DFT-PBEsol run on B1 scandium mononitride, at a pressure of 3 GPa (remark: without LO-TO splitting) finished: highest Γ-point phonon frequency = 318 cm⁻¹; vs experimental value: ScN (Fm-3m): highest zone-centre phonon = 340.7 cm⁻¹ (film, spectroscopic ellipsometry)
DFT-PBEsol run on cubic dimagnesium germanide, at a pressure of 3 GPa (remark: without LO-TO splitting) finished: highest Γ-point phonon frequency = 271 cm⁻¹
DFT-PBEsol run on GaAl2N3 (No. 139), uniaxial strain ε = +3% along [100] (remark: without LO-TO splitting) finished: highest Γ-point phonon frequency = 719 cm⁻¹
DFT-PBEsol run on cristobalite-type BAsO4 (I-4) (remark: without LO-TO splitting) finished: highest Γ-point phonon frequency = 937 cm⁻¹
DFT-PBEsol run on CrB-type calcium monosilicide, biaxially strained by +0.8% in the (001) plane (remark: without LO-TO splitting) finished: highest Γ-point phonon frequency = 382 cm⁻¹; vs experimental value: CaSi (Cmcm): highest zone-centre phonon = 355.9 cm⁻¹ (film, micro-Raman at room temperature)
DFT-PBE run on CoAgAl2 (No. 225) (remark: without LO-TO splitting) finished: highest Γ-point phonon frequency = 276 cm⁻¹
PET-OMat-S (machine-learned potential) run on Nb2IrCu (Pmm2) (remark: without LO-TO splitting) finished: highest Γ-point phonon frequency = 220 cm⁻¹
PET-OMAD-S (machine-learned potential) run on cobalt sulfoantimonide (CoSbS) (No. 198) (remark: without LO-TO splitting) finished: highest Γ-point phonon frequency = 345 cm⁻¹
rigid-ion Morse (force field) run on rutile stannic oxide, biaxially strained by -2% in the (001) plane (remark: without LO-TO splitting) finished: highest Γ-point phonon frequency = 905 cm⁻¹; vs experimental value: unstrained SnO2 (rutile, P42/mnm): highest zone-centre phonon = 777 cm⁻¹ (single crystal, B2g mode)
DFT-PBEsol run on InAuPdSb (No. 156) (remark: without LO-TO splitting) finished: highest Γ-point phonon frequency = 185 cm⁻¹
DFT-PBEsol run on B1 potassium fluoride (remark: without LO-TO splitting) finished: highest Γ-point phonon frequency = 183 cm⁻¹; vs experimental value: highest zone-centre phonon = 185.8 cm⁻¹
DFT-r2SCAN run on Ti2VCN2 (No. 139) (remark: without LO-TO splitting) finished: highest Γ-point phonon frequency = 697 cm⁻¹